Computed values

Calculations on h-LuMnO3 in P6_3cm, hexagonal with rev-vdW-DF2 yield a volume of 11.9 Å³ per atom. In experiments on it, the volume is 11.96 Å³/atom (293 K, diffraction).
Calculations on marokite (CaMn2O4) with LAK yield a longitudinal speed of sound of 6.99 km/s, a transverse speed of sound of 4.10 km/s and a Debye temperature of 599 K.
Calculations on Gd3Ga5O12 in Ia-3d, cubic with vdW-DF-cx yield a longitudinal speed of sound of 6.20 km/s, a transverse speed of sound of 3.36 km/s and a Debye temperature of 489 K. In experiments on it, the longitudinal speed of sound is 6.4 km/s (garnet, single crystal, 293 K, Hill average of single-crystal constants, adiabatic, ultrasonic pulse), the transverse speed of sound is 3.529 km/s (garnet, single crystal, 298 K, Hill average of single-crystal constants, adiabatic, ultrasonic pulse) and the Debye temperature is 520 K.
With rVV10, we obtain for Nd10OSe14 in I4_1/acd, tetragonal a lattice constant a of 15.868 Å and a lattice constant c of 21.034 Å. In the lab, it shows a = 15.598, c = 20.629 Å (293 K, diffraction).
With PBE, we obtain for RuIn3 in P4_2/mnm, tetragonal a volume of 23.1 Å³ per atom.
Calculations on rutile IrO2 with r2SCAN+D3 yield a formation energy of -0.95 eV per atom. As measured, IrO2 (P42/mnm) has a formation enthalpy of -240.16 kJ/mol, or -0.8297 eV/atom (298 K).
With r2SCAN+D4, we obtain for defect chalcopyrite CdIn2Te4 a computed least direct gap of 1.37 eV. In experiments on it, the smallest direct gap is 1.25 eV (293 K, unpolarized, optical absorption).
With optB88-vdW, we obtain for Tl3AsSe3 in R3m, rhombohedral an elastic constant C33 of 29.9 GPa, an elastic constant C44 of 7.0 GPa and an elastic constant C66 of 6.7 GPa. In the lab, it shows a C33 of 37.2 GPa (acoustic velocity) and a C44 of 8.15 GPa (acoustic velocity).